Computed values

trigonal ordered AgGa0.5Al0.5O2 (space group #164)
functional: HSEsol
calculated width of the largest electronic gap close to EF: 2.293 eV
calculated HOMO-LUMO energy gap ΔEHL: 2.293 eV

Cd2Mn3O8 (space group P63mc)
functional: HSE06
calculated width of the largest electronic gap close to EF: 2.265 eV
calculated HOMO-LUMO energy gap ΔEHL: 2.265 eV
maximum site-projected spin moment: 3.041 Bohr magnetons

NASICON-type Sn2RbP3O12, Bi_Sn (site 2 of 2), 1 out of 4
functional: MS2
calculated width of the largest electronic gap close to EF: 2.667 eV
calculated HOMO-LUMO energy gap ΔEHL: 0.448 eV

trigonal Al6As2PSb3 (space group #157), Sn_Al (next to 1 As and 3 Sb), 1 out of 18
functional: r²SCAN
calculated width of the largest electronic gap close to EF: 0.666 eV
calculated HOMO-LUMO energy gap ΔEHL: 0.000 eV

trigonal ZnMg2O3 (space group #164), +1.2% biaxial strain in the (0001) plane ({111} of the parent cubic lattice)
functional: PBE0@PBE
calculated width of the largest electronic gap close to EF: 5.880 eV
calculated HOMO-LUMO energy gap ΔEHL: 5.880 eV

AlF3 (space group Cmcm), Pb substituting for Al (site 1 of 2), 1 in 6
functional: PBEsol
calculated width of the largest electronic gap close to EF: 4.686 eV
calculated HOMO-LUMO energy gap ΔEHL: 0.104 eV
lab value: undoped AlF3 (R-3c): band gap 11.0 eV (approximate value)

tetragonal Na3VO4 (trisodium vanadate) (space group #121), neutral v_O, 32-atom supercell
functional: r²SCAN
calculated width of the largest electronic gap close to EF: 2.460 eV
calculated HOMO-LUMO energy gap ΔEHL: 1.836 eV

rhombohedral Sn3ZrS8 (space group #166)
functional: HSE06@PBE
calculated width of the largest electronic gap close to EF: 1.500 eV
calculated HOMO-LUMO energy gap ΔEHL: 1.500 eV

trigonal Mg2SrAs2 (space group #164), at a (0001) biaxial strain of -3%, indices referred to the ordered structure's axes
functional: PBE0
calculated width of the largest electronic gap close to EF: 2.635 eV
calculated HOMO-LUMO energy gap ΔEHL: 2.635 eV

trigonal ZnCd2S2Se (space group #156), As_S (next to 3 Cd and 1 Zn), with 12.5% arsenic
functional: RPBE
remark: doubtful: the moment doesn't fit the electron count, so bands are partly filled on this k-mesh
calculated width of the largest electronic gap close to EF: 0.650 eV
calculated HOMO-LUMO energy gap ΔEHL: 0.000 eV

trigonal ordered Cd0.25Zn0.75O (space group #156), neutral V_Zn (site 1 of 3), 32-atom supercell
functional: PBE
remark: doubtful: the moment doesn't fit the electron count, so bands are partly filled on this k-mesh
calculated width of the largest electronic gap close to EF: 0.453 eV
calculated HOMO-LUMO energy gap ΔEHL: 0.000 eV
lab value: Cd0.25Zn0.75O (alloy, P63mc): band gap 2.46 eV (film, near-band-edge luminescence)

hexagonal ordered InGa0.5Al0.5O3 (space group #187), Cd_In, 1 out of 6
functional: HSEsol
calculated width of the largest electronic gap close to EF: 2.851 eV
calculated HOMO-LUMO energy gap ΔEHL: 0.000 eV
net spin magnetic moment per cell: 1 Bohr magnetons
maximum site-projected spin moment: 0.113 Bohr magnetons

monoclinic La2Si2O7 (lanthanum pyrosilicate) (space group #11), Bi_Si (site 2 of 2), with 25% bismuth
functional: PBEsol
calculated width of the largest electronic gap close to EF: 2.597 eV
calculated HOMO-LUMO energy gap ΔEHL: 0.182 eV

triclinic In6P3As2Sb (space group #1), neutral P_As (site 2 of 2), 24-atom supercell
functional: PBE0
remark: doubtful
calculated width of the largest electronic gap close to EF: 0.928 eV
calculated HOMO-LUMO energy gap ΔEHL: 0.928 eV

monoclinic Nb4Na2O11 (space group #12)
functional: HSE06
calculated width of the largest electronic gap close to EF: 4.201 eV
calculated HOMO-LUMO energy gap ΔEHL: 4.201 eV
lab value: Nb4Na2O11 (C2/c): band gap 3.6 eV (powder)

rhombohedral Sn3TiS8 (space group #166), I_S (next to 3 Sn), with 6.25% iodine
functional: rev-vdW-DF2
calculated width of the largest electronic gap close to EF: 0.308 eV
calculated HOMO-LUMO energy gap ΔEHL: 0.000 eV